Calculated properties

In the lab, AgAlO2 (P63/mmc) shows a volume of 11.09 Å³/atom (diffraction). At the LDA level, silver aluminium oxide (P6₃/mmc) shows a mean atomic volume of 11 Å^3/atom.

In experiments on SrAg2Si2 (I4/mmm), the density is 5.94 g/cm³ (ThCr2Si2 type, X-ray density, X-ray diffraction) and a = 4.383, c = 10.464 Å (X-ray powder diffraction). At the r2SCAN level, SrAg₂Si₂ (I4/mmm) shows a density of 5.913 g cm⁻³, an avg. NN distance rNN of 2.646 Å, a length of lattice vector a of 4.389 Å, a c of 10.48 Å and an average nearest-neighbor distance at the 5-coordinate Si site of 2.573 Å.

According to LDA, HfPtSSe₃ (P3m1) has a mean atomic volume of 21 Å^3/atom.

Experiment gives BaSn2S3 (P21/m) a volume of 26.70 Å³/atom (diffraction). According to PBEsol, BaSn₂S₃ (C2/c) has a mean atomic volume of 30 Å^3/atom.

According to r2SCAN, Cd4SnSe3Te2 (R3m) has a DOS within ~0.2 eV of EF of 0.165 states/eV per atom.

At the HISS level, SrYAgSe₃ (Cmcm) shows an effective mass of electrons of 0.60 m₀.

According to HSE06, Zr₅Mo (C2/m) (+2.4% biaxial strain in the (001) plane) has a calculated band gap of 0.0 eV.

At the HSE06 level, Ca₄TaNbN₆ (C2) shows a mean atomic volume of 13 Å^3/atom.

According to PBEsol, CuSn₂ (Fm-3m) has a lowest Γ-point phonon frequency excluding acoustic modes (imaginary reported as negative) of 117.0 cm⁻¹.

According to M06-HF, ordered Cd₀.₅Hg₀.₅S (P-4m2) has a calculated smallest direct gap of 5.754 eV.

According to PBEsol, CaNiLiGa (R3m) (remark: doubtful) has a mean carrier speed at the Fermi energy of 4.436 10⁵ m/s.

At the r2SCAN level, B₅N₂P₂As (I-4m2) (-1% uniaxial strain along [001]) (remark: without LO-TO splitting) shows a highest phonon wavenumber at q = 0 (without LO–TO splitting) of 945 cm⁻¹.

At the MACE-MPA-0 (machine-learned potential) level, InGa₃BP₅ (R3m) shows a C44 of 32.54 GPa, a ν_VRH of 0.296, a calculated Vickers hardness (empirical relation) of 5.440 GPa, a polycrystalline P-wave velocity of 5.543 km/s, a polycrystalline transverse sound velocity of 2.985 km/s and a θD from the mean sound velocity of 364.8 K.

At the HSE06 level, Ga₃InAsSb₂P (Pm) shows an effective mass of electrons of 0.05 m₀.

At the MACE-MPA-0 (machine-learned potential) level, Zr₃VCN (Imm2) (on the lattice of Ti3VCN) shows a lowest Γ-point phonon frequency excluding acoustic modes (imaginary reported as negative) of 172.8 cm⁻¹.

According to PBEsol, Sc₂Te₂O₆ClF (Pm) has a static dielectric constant κ of 11.

At the EAM (force field) level, CoNiAgAl (Pmm2) shows a lowest Γ-point phonon frequency excluding acoustic modes (imaginary reported as negative) of 85.22 cm⁻¹.

At the BLYP+D4 level, Be₂Zn₂STe₃ (Pmm2) shows an E_form of -0.6 eV per atom.

According to SevenNet-0 (machine-learned potential), EuAgSF (P4/nmm) has a lowest Γ-point phonon frequency excluding acoustic modes (imaginary reported as negative) of 21.76 cm⁻¹.

In experiments on Mg2GeO4 (spinel, Fd-3m), the optical gap is 5.1 eV (film, spectroscopic ellipsometry). According to GW (G0W0@PBEsol), magnesium orthogermanate (Imma) has a calculated smallest direct gap of 5.689 eV.

At the rMS-RPBEl level, Sr3ZnO (Pm-3m) shows an E_form of -1.0 eV per atom.

At the LDA level, Y₆InBiCO (F-43m) shows an E_form of -1.2 eV per atom.

At the HISS level, NaBHfO₄ (I-4) shows an effective mass of electrons of 0.60 m₀.

At the GFN1-xTB (tight binding) level, B₄PAs₂Sb (Pmm2) (+1% biaxial strain in the (100) plane, other dimensions held) shows a strain-induced change in total energy of 3.167 meV per atom and a mean in-plane stress (negative in compression) of 3.635 GPa.

At the PBEsol level, Ge₃Si₂C (I-4m2) (at 5 GPa) shows a mean atomic volume of 17 Å^3/atom.

At the MS2 level, Na₂YSbSe₄ (P2/m) shows a hole conductivity effective mass (directional harmonic mean) of 0.411 m₀.

According to AM05, BaIn₂Ga₂ (I4/mmm) (at 6 GPa) has a mean atomic volume of 23 Å^3/atom.

According to LDA, BeMg2ZnS4 (P-42m) has a mean electronic dielectric constant ε∞ of 5.000, a directionally averaged long-wavelength refractive index of 2.236 and a signed birefringence (nε − nω) of -0.035.

At the PBEsol level, SrTiGe (P4/nmm) shows a bulk modulus K of 23 GPa.

According to HSE06, TaIrSn (F-43m) has a C44 of 96.04 GPa, a ν_VRH of 0.308, a polycrystalline P-wave velocity of 4.830 km/s, a polycrystalline transverse sound velocity of 2.542 km/s and a θD from the mean sound velocity of 313.8 K.

At the HSE06 level, RbNaZn2P2 (P-3m1) shows a calculated smallest direct gap of 1.589 eV.

At the r2SCAN level, K₂AuBr₂Cl₂ (Cmmm) shows a length of lattice vector a of 9.857 Å, a lattice constant b of 10.78 Å, a c of 4.165 Å, a density of 3.795 g cm⁻³, an avg. NN distance rNN of 2.705 Å and a minimum first-shell coordination distance d_min of K of 3.237 Å.